Measurements on Bi2S3 (Pnma) find a smallest direct gap of 1.7 eV (electrodeposited film). With PBE+D3(BJ), we obtain for orthorhombic Bi2S3 in Pnma (+2% strain along [010], no Poisson relaxation) a calculated minimum direct band gap of 1.232 eV.

With DFT-PBEsol, we obtain for an isolated sheet of WS2 a formation enthalpy of -0.71 eV atom⁻¹.

Calculations on an isolated sheet of GeSnSe4 with PET-OMAD-S (machine-learned potential) (remark: without LO-TO splitting) yield a highest optical phonon frequency at Γ of 271 cm-1.

In experiments on Ti5Te4 (I4/m), the volume is 21.65 Å³/atom (diffraction). Calculations on tetragonal Ti5Te4 in I4/m with PET-OMat-S (machine-learned potential) yield a volume per atom of 21.8 A^3/atom.

Calculations on SnTiTe4 in P-3m1 (at 3 GPa) with r2SCAN+rVV10 yield a volume per atom of 27.9 A^3/atom.

When LiZnN (F-43m) is measured, a = 4.877 Å (fluorite type) and the density is 4.61 g/cm³ (antifluorite type). Calculations on Nowotny–Juza LiZnN with DFT-PBE yield a lattice parameter a of 4.926 angstrom, a ρ of 4.798 g/cm^3 and an average distance from each atom to its closest neighbor of 2.133 angstrom.

With MACE-MPA-0 (machine-learned potential), we obtain for VSiC2 in P63mc (-0.75% uniaxial strain along [1-100]) an E_strain of 0.455 meV atom⁻¹ and a longitudinal stress in uniaxial tension (+) or compression (−) of -1.704 GPa.

With DFT (LDA), we obtain for hexagonal PbGeSe2 in P-6m2 a calculated band-gap energy of 0.00 eV.